crystal & symmetry & system & theory & remark & result & measured \\
\hline
BiPt₂Y₂ & P4/mbm & Hf incorporated on the Y sublattice (HfY), on 1 of 12 sublattice sites & HSE06 & doubtful & density of states within about 0.4 eV of the Fermi level 0.323 states/eV per atom & - \\
HfZr2Ti5N4 & Pmm2 & P substituting for N (next to 1 Hf and 5 Ti), 1 in 12 & HSE06 & - & substitution energy 2.0 eV & - \\
Sc₇Y & Fm-3m & Zr incorporated on the Y sublattice (ZrY), on 1 of 4 sublattice sites & r²SCAN+SOC & - & substitution energy -0.3 eV & - \\
Mg2AuAg & P4/mmm & - & r²SCAN-L & - & density of states within about 0.4 eV of the Fermi level 0.285 states/eV per atom & - \\
GaIn₂As₃(100) surface & Cmc2₁ & 12.3 Å thick film & HSE06 & - & electron affinity 3.9 eV & - \\
Al₂MgSe₂S₂ & C2 & - & TM & - & hole mass (harmonic mean over directions) 1.203 m_e; energy of mixing from MgAl2Se4 and MgAl2S4 in the I-42m structure 2.449 meV/atom & - \\
Cu₂GdGe₂(100) surface & I4/mmm & 8.1 Å thick film & PBEsol & - & magnetic moment 1.4 μB/atom & - \\
Ni₃RuLa₂As₄ & C222 & P incorporated on the As sublattice (PAs) (site 2 of 3), on 1 of 12 sublattice sites & HSE06 & - & density of states within about 0.4 eV of the Fermi level 0.380 states/eV per atom & - \\
HfTiV10 & C2/m & - & HISS & - & volume 14 Å³/atom & - \\
tetragonal BaTiO3 & P4mm & neutral O vacancy (next to 2 Ti), 30-atom cell & PBEsol & doubtful: the moment doesn't fit the electron count, so bands are partly filled on this k-mesh & net spin moment of the cell 1.04 μB; largest spin moment on one atom 0.177 μB & - \\
Zn₈Hf & I4/mmm & - & r2SCAN & - & lattice constant a 8.290 Å; lattice constant c 3.918 Å; density 8.653 g/cm³; mean distance to the nearest neighbour 2.646 Å; shortest distance between two atoms 2.601 Å & - \\
Al₃MnY & Pm-3m & - & r2SCAN & - & lattice constant a 4.516 Å; density 4.052 g/cm³; mean distance to the nearest neighbour 2.445 Å; mean distance from Y to its 12 nearest neighbours 3.194 Å & - \\
AlGa₃Sc₂N₆ & C2/m & - & HSE06 & - & lattice constant a 10.02 Å; lattice constant b 3.046 Å; lattice constant c 8.523 Å; density 5.775 g/cm³; mean distance to the nearest neighbour 2.085 Å; β of the conventional cell 114.9 ° & - \\
antimony selenide (Sb₂Se₃) & P2₁/m & (010)-oriented surface, 6.0 Å thick film & PBEsol & - & ionization potential 5.6 eV & Sb2Se3 (orthorhombic, Pbnm setting, Pnma): ionisation energy = 5.13 eV ((100) face, XPS valence band edge and secondary electron cut-off) \\
InGaPSb & P3m1 & - & LDA & - & density of states within about 0.4 eV of the Fermi level 0.172 states/eV per atom & - \\
Ga₃IrY₂ & P6₃/mmc & - & HSE06 & - & density of states within about 0.4 eV of the Fermi level 0.221 states/eV per atom & - \\
PdCoV₂(110) surface & P4/mmm & 5.5 Å thick film & HSE06 & - & density of states within about 0.2 eV of the Fermi level 0.643 states/eV per atom & - \\
GaSBr & Pmn21 & - & MACE-MPA-0+D3(BJ) (machine-learned potential) & - & volume 27 Å³/atom & - \\
Ti4AlSiN2 & P-6m2 & (11-20) surface, 4.4 Å film & HSE06 & - & density of states within about 0.2 eV of the Fermi level 0.467 states/eV per atom & - \\
AuPdMg₃(010) surface & Cmcm & 7.9 Å thick film & r²SCAN+rVV10 & doubtful: it includes the strain energy of another functional's geometry & surface energy 0.9 J/m2 & - \\
SiGeC₄N₈ & P-43m & - & r2SCAN & doubtful & hole mass (harmonic mean over directions) 1.056 m_e & - \\
Zn₃AgAu₁₂ & P4/mmm & - & optB86b-vdW & - & density of states within about 0.4 eV of the Fermi level 0.298 states/eV per atom & - \\
Cd4Zn4SeO7 & Cm & close pair & HSE06 & doubtful: it includes the strain energy of another functional's geometry & interaction energy of the pair (negative for attraction) -0.973 eV & - \\
GdVO4 & - & (100) film, about 7 Å thick & PBEsol & - & ionization potential 7.3 eV & - \\